r2SCAN gives W₂P in I4/mcm, No. 140 (remark: without LO-TO splitting) an ω_max(Γ) of 395 1/cm.
vdW-DF-cx predicts that Li₅PS in P4/mmm, No. 123 (remark: without LO-TO splitting) has an ω_max(Γ) of 484 1/cm.
PBEsol predicts that CsCd₄P₃ in P4/mmm, No. 123 (remark: without LO-TO splitting) has an ω_max(Γ) of 263 1/cm.
SevenNet-l3i5+D3(BJ) (machine-learned potential) predicts that BaSb₂B₂O₇ in R32, No. 155 has a frequency of the lowest Γ-point optical mode (negative values denote imaginary frequencies) of 59.35 1/cm.
PET-OMAD-S (machine-learned potential) predicts that TiV₂SiC₄ in P3m1, No. 156 (remark: without LO-TO splitting) has an ω_max(Γ) of 763 1/cm.
HSE06 predicts that Hf₂GeAs₃ in P-4m2, No. 115 has a V/N of 18.5 A^3/atom.
PET-OMAD-S+D3(BJ) (machine-learned potential) gives palmierite-type strontium orthovanadate (-3.6% biaxial strain in the (0001) plane) an E(ε) − E(0) of 17.07 meV atom⁻¹ and an average of the two in-plane principal stresses (tension taken as positive) of -6.042 GPa.
PBEsol gives SrSnV₂O₈ in P-3m1, No. 164 (-3% biaxial strain in the (11-20) plane) (remark: without LO-TO splitting) an ω_max(Γ) of 976 1/cm.
rVV10 predicts that Sn₃SSe₃Te₂ in P3m1, No. 156 has an elastic stiffness coefficient c33 of 26.95 GPa, an elastic stiffness coefficient c44 of 8.63 GPa and a polycrystalline Poisson's ratio ν (Hill average) of 0.330.
Experiment gives FeSi2 (P4/mmm) a volume of 12.88 Å³/atom (diffraction). SG4 predicts that iron disilicide (FeSi₂) in P4/mmm, No. 123 has a V/N of 12.2 A^3/atom.
r2SCAN predicts that SrAg₂Al₃ in P6/mmm, No. 191 (on the lattice of SrPd2Al3) (remark: without LO-TO splitting) has an ω_max(Γ) of 371 1/cm.
HSEsol predicts that face-centered cubic iridium (+1.6% biaxial strain in the (111) plane) has a near-Fermi-level density of states (DOS, window half-width ≈ 0.2 eV) of 0.744 states/eV per atom and a mean Fermi velocity ⟨vF⟩ of 9.280 10⁵ m/s.
HISS gives IrAl₄ in R-3m, No. 166 a theoretical band gap Eg of 0.00 eV.
r2SCAN gives LuTlS₂ in R-3m, No. 166 (on the lattice of LaTlS2) an average nearest-neighbour interatomic distance of 2.965 Å and a mean Lu-site bond distance (CN = 6) of 2.818 Å.
HSE06 predicts that BaSrAgBi in F-43m, No. 216 (+1.5% biaxial strain in the (111) plane) has a V/N of 35.9 A^3/atom.
LDA predicts that manganese germanium nitride (MnGeN₂) in P6₃/mmc, No. 194 has a V/N of 10.1 A^3/atom.
LDA gives Ag₂WSe₄ in I-42m, No. 121 (remark: without LO-TO splitting) an ω_max(Γ) of 289 1/cm.
MN15-L predicts that Nb₂Cu in Fmmm, No. 69 has a near-Fermi-level density of states (DOS, window half-width ≈ 0.2 eV) of 0.600 states/eV per atom and a mean Fermi velocity ⟨vF⟩ of 5.282 10⁵ m/s.
LDA gives ordered NaTlSe₂.₅S₀.₅ in Cm, No. 8 an effective mass of electrons of 0.26 m_e.
PBEsol predicts that Al₂In₂NAsSb₂ in Fmm2, No. 42 has a frequency of the lowest Γ-point optical mode (negative values denote imaginary frequencies) of 53.24 1/cm.
r2SCAN gives NaAcSbH in P-6m2 (-1% uniaxial strain along [0001]) an E(ε) − E(0) of 0.631 meV atom⁻¹ and a uniaxial stress (tension positive) of -0.857 GPa.
PBEsol predicts that SrFeCoP₂ in I-4m2, No. 119 has a compression modulus of 103 GPa.
r2SCAN gives Ag₈Ga in I4/mmm, No. 139 (remark: without LO-TO splitting) an ω_max(Γ) of 147 1/cm.
r²SCAN+D3(BJ)-ATM predicts that K₂OsO₂BrCl₃ in Fmm2, No. 42 (remark: doubtful) has an effective mass of electrons of 5.44 m_e.
PET-OMat-S (machine-learned potential) predicts that ordered LaAlSe₀.₅S₁.₅ in Pm, No. 6 has a V/N of 22.4 A^3/atom.
PBEsol gives Cd₃Mn₂SeTe₄ in I-4m2, No. 119 (remark: not the ground state) a frequency of the lowest Γ-point optical mode (negative values denote imaginary frequencies) of 29.16 1/cm.
HSE06 predicts that YInSc₂Al₂N₆ in Cm, No. 8 has a density ρ of 5.405 g/cm^3, an average nearest-neighbour interatomic distance of 2.130 Å, a cell length a of 10.42 Å, a b of 3.161 Å, a c-axis lattice parameter of 8.900 Å and a conventional unit-cell parameter β of 115.2 °.
PBE0 gives NaCuHgSnS₄ in I-4, No. 82 (on the lattice of AgCuHgSnS4) a theoretical minimum direct band gap of 2.053 eV.
r²SCAN+rVV10 predicts that BaPdP in P-6m2, No. 187 has a ΔEf of -1.07 eV/atom.
PBEsol predicts that LaRuRhAs₂ in I-4m2, No. 119 (on the lattice of CaRuRhAs2) has an average nearest-neighbour interatomic distance of 2.580 Å and a mean La-site bond distance (CN = 16) of 3.258 Å.
N12 predicts that ordered Ga₀.₅Al₀.₅P in R3m, No. 160 has a V/N of 19.8 A^3/atom.
PET-MAD-S 1.6+D3(BJ) (machine-learned potential) gives KLiS in P-6m2, No. 187 a frequency of the lowest Γ-point optical mode (negative values denote imaginary frequencies) of 142.2 1/cm, a lattice thermal conductivity at room temperature, averaged over x, y and z of 4.297 W/mK, a κ_lat ⊥ c at room temperature of 4.778 W/mK, a lattice contribution to the c-axis thermal conductivity at room temperature of 3.334 W/mK and a lattice thermal conductivity (κxx + κyy + κzz)/3 at room temperature with one isotope per element of 4.402 W/mK.